DFT results

| Compound | Symmetry | Theory | Volume per atom [Å3/atom] | experimental value |
|---|---|---|---|---|
| Ag5CuF6 | P-1 | r2SCAN meta-GGA | 13.9 | - |
| SnBr4 | P2_1/c | r²SCAN+rVV10 | 35.5 | volume = 38.96 Å³/atom (diffraction) |
| BaTi3Bi4 | Fmmm | r²SCAN+rVV10 | 26.1 | - |
| Sr2IrGa3 | P6_3/mmc | r2SCAN meta-GGA | 21.2 | - |
| MgTi2(PO4)3 | R-3c | r²SCAN+U | 12.2 | - |
| LiVSi2O6 | P21/c | r²SCAN+U | 10.3 | volume = 10.24 Å³/atom (113 K, diffraction) |
| Hg4MnTe5 | I-4 | r²SCAN+rVV10 | 33.9 | - |
| MgPt4CuGa2 | R-3m | r2SCAN meta-GGA | 14.4 | - |
| SrCeEuNbO6 | P-1 | r²SCAN+U | 14.7 | - |
| MgPd2In3 | Cmcm | r2SCAN meta-GGA | 20.8 | - |
| Mg8Pt2Au | C2/m | r2SCAN meta-GGA | 18.9 | - |
| Y2TaRu5Si2 | P4/mbm | r2SCAN meta-GGA | 16.1 | - |